Calculated properties

ordered Hf$_{0.75}$Ti$_{0.25}$O$_{2}$ in Immm, #71 was studied in PBE+U+D3(BJ), where its volume per atom equals 12.2 Å3/atom.
Hf3ZrO8 in P21 was studied in SevenNet-l3i5 (machine-learned potential), where its volume per atom equals 11.8 Å3/atom.
Within r²SCAN, In$_{5}$Ag$_{4}$Sn$_{3}$ in Cm, #8 is found to have a volume per atom of 22.8 Å3/atom.
Pd$_{3}$Sb$_{4}$ in C2/m, #12 was studied in SevenNet-0 (machine-learned potential), where its volume per atom equals 22.0 Å3/atom.
Within PBEsol, Nb$_{2}$CaSrO$_{6}$ in P4mm, #99 is found to have a volume per atom of 13.1 Å3/atom.
Bi$_{2}$Te$_{3}$ in R$\bar{3}$m, #166 was studied in PBE+D3, where its volume per atom equals 34.5 Å3/atom. In the lab, it shows a volume of 33.87 Å³/atom (diffraction).
Within r²SCAN, HfZr3N4 in Pm-3m is found to have a volume per atom of 11.9 Å3/atom.
WC-type ZrS was studied in PBE, where its volume per atom equals 17.8 Å3/atom. Experiment gives ZrS (P4/nmm) a volume of 19.88 Å³/atom (diffraction).
Mg3Cd5Hg2S2Se8 in Pm was studied in PET-OMAD-S (machine-learned potential), where its volume per atom equals 26.9 Å3/atom.
Within optB88-vdW, PtPdSTe in R3m, #160 is found to have a volume per atom of 21.0 Å3/atom.
Ga8Te2Se3S3 in P3m1 was studied in PBE+D3(BJ), where its volume per atom equals 24.7 Å3/atom.
Within PBE, α-SnS in Pnma, #62 is found to have a volume per atom of 25.6 Å3/atom. Experiment gives SnS (Pnma) a volume of 24.31 Å³/atom (diffraction).
SnGeSi$_{2}$O$_{8}$ in P1, #1 was studied in SevenNet-l3i5 (machine-learned potential), where its volume per atom equals 20.6 Å3/atom.
Within PBEsol, InBNP in P3m1, #156 is found to have a volume per atom of 13.7 Å3/atom.
Within rigid-ion Morse (force field), ordered Ge$_{0.5}$Si$_{0.5}$O$_{2}$ in C2, #5 (remark: doubtful) is found to have a volume per atom of 19.1 Å3/atom.
Within PBE+D3, PbSb2O6-type CaSb$_{2}$O$_{6}$ in P$\bar{3}$1m, #162 is found to have a volume per atom of 14.1 Å3/atom. In the lab, it shows a volume of 13.27 Å³/atom (294 K, diffraction).
Within PET-OMat-S (machine-learned potential), FeTiS$_{2}$ in P$\bar{3}$m1, #164 is found to have a volume per atom of 14.4 Å3/atom.
H4CdZnO4 in P2/m was studied in rev-vdW-DF2, where its volume per atom equals 9.1 Å3/atom.
Within PET-MAD-S 1.6 (machine-learned potential), Ti$_2$MoWGe$_4$Si$_4$ in C2 is found to have a volume per atom of 14.4 Å3/atom.
ZrSeTe in R3m, #160 was studied in PBE+D3(BJ), where its volume per atom equals 27.0 Å3/atom.
ordered Mg$_{0.5}$Cd$_{0.5}$Se in I$\bar{4}$2d, #122 was studied in MACE-MPA-0 (machine-learned potential), where its volume per atom equals 28.6 Å3/atom.
NbWS2Se2 in Pmm2 was studied in GFN1-xTB (tight binding), where its volume per atom equals 17.3 Å3/atom.
Ta$_{3}$CN$_{2}$ in Amm2, #38 was studied in PET-OMAD-S (machine-learned potential), where its volume per atom equals 11.5 Å3/atom.
ordered PbS$_{0.5}$Se$_{0.5}$ in R$\bar{3}$m, #166 was studied in SevenNet-l3i5 (machine-learned potential), where its volume per atom equals 28.6 Å3/atom.